Simulation summary

formula	space group	system	theory	remark	result	experimental value
Mg3Sb2 (magnesium antimonide)	P-3m1, trigonal	-	vdW-DF3-opt2	-	volume per atom 26 Å3/atom	volume 26.18 Å³/atom (diffraction)
Mn2BaSb2	I4/mmm, tetragonal	-	r2SCANh	-	volume per atom 29 Å3/atom	-
wurtzite aluminum nitride	-	-	r2SCAN+rVV10	the highest polar mode's	transverse optical phonon frequency at the Γ point 681 cm⁻¹	zone-centre TO phonon 670.8 cm⁻¹ (wurtzite, E1, Raman spectroscopy)
rock salt lithium iodide	-	-	B3LYP	-	volume per atom 29 Å3/atom	volume 27.00 Å³/atom (diffraction)
brannerite-type magnesium metavanadate	-	-	HSEsol	it relaxed far from the starting structure	volume per atom 13 Å3/atom	volume 11.28 Å³/atom (diffraction)
GdFeO3	Pnma	-	r2SCAN+rVV10	with HSE06's ε∞	highest Γ-point phonon frequency including LO-TO splitting 674 cm⁻¹	-
Th2Se5	Pbcn	on the r2SCAN structure	B3LYP	-	calculated minimum direct band gap 1.77 eV	-
iron pyrite (FeS2)	-	-	RPBE	-	static relative permittivity 27	static permittivity 26.31 (infrared reflectivity oscillator fit)
alpha-sodium metavanadate	-	-	SCAN	-	E_f -2.5 eV atom⁻¹	formation enthalpy -1148 kJ/mol (298 K, Barin's thermochemical tables)
calcite-type manganese carbonate	-	-	revPBE, Reuss's bound, as under hydrostatic pressure	-	bulk modulus K 82 GPa	bulk modulus 107 GPa (calcite structure, powder, 300 K, high-pressure energy-dispersive XRD)
rutile-type iridium oxide	-	-	DFT-PBE	-	a-axis length 4.529 Å	a = 4.49, c = 3.14 Å (rutile)
titanium aluminum carbide 312 MAX phase	-	-	vdW-DF-cx	-	E_f -0.9 eV atom⁻¹	-
ferroelectric tin thiohypodiphosphate	-	-	optB86b-vdW	-	calculated minimum direct band gap 1.92 eV	-
Ag2KPS4	I-42m, tetragonal	on the r2SCAN structure	PBE0	-	calculated minimum direct band gap 3.51 eV	-
B4C	Cm	-	r2SCAN+D4	-	E_f -0.1 eV atom⁻¹	B4C (R-3m): formation enthalpy -17.1 kcal/mol, or -0.148 eV/atom (298 K)
β-RuP4	P-1	-	PBE0	-	volume per atom 15 Å3/atom	volume 15.44 Å³/atom (diffraction)
rock-salt HfN	Fm-3m	-	revPBE	-	compressional wave velocity v_p 5.79 km/s; transverse sound velocity 3.31 km/s; θ_D 474 K	Debye temperature 421 K (B1, calorimetric, computed per mole of metal atoms only, low-temperature specific heat)
zircon-type lutetium phosphate	I41/amd, tetragonal	-	BEEF-vdW, Reuss's bound, as under hydrostatic pressure	-	bulk modulus K 128 GPa	bulk modulus 184 GPa (powder, high-pressure X-ray diffraction)
alpha-titanium silicon carbide	-	-	DFT-r2SCAN	-	shear modulus of a randomly oriented polycrystal 148 GPa; E (polycrystalline average) 354 GPa; polycrystalline Poisson's ratio ν 0.195; elastic constant C11 383 GPa; elastic constant C12 91.4 GPa; elastic constant C13 105 GPa	shear modulus 139 GPa, Young's modulus 320 GPa (312 MAX phase, ceramic, approximate), Poisson's ratio 0.2 (polycrystal)
BN (boron nitride)	F-43m, cubic	-	revPBE	-	electronic part of the relative permittivity (ε_el) 4.63	electronic permittivity 4.5 (cubic, 300 K)
TlGaTe2 (thallium gallium telluride)	I4/mcm, tetragonal	-	revTPSS	-	volume per atom 30 Å3/atom	volume 30.48 Å³/atom (diffraction)
Sn3HgCs2S8	P212121, orthorhombic	-	vdW-DF-cx	-	volume per atom 30 Å3/atom	volume 30.25 Å³/atom (293 K, diffraction)
alpha-nickel(II) sulfide	-	-	vdW-DF3-opt2	-	Ni spin magnetic moment m_s 0.00 Bohr magnetons	ordered moment 1.7 μB (NiAs type, for Ni, low-temperature phase, approximate)
EuB6 (europium hexaboride)	Pm-3m, cubic	-	r2SCAN, Reuss's bound at 300 K	-	bulk modulus K 152 GPa	bulk modulus 139 GPa (powder, 295 K, synchrotron X-ray diffraction to 30 GPa in neon)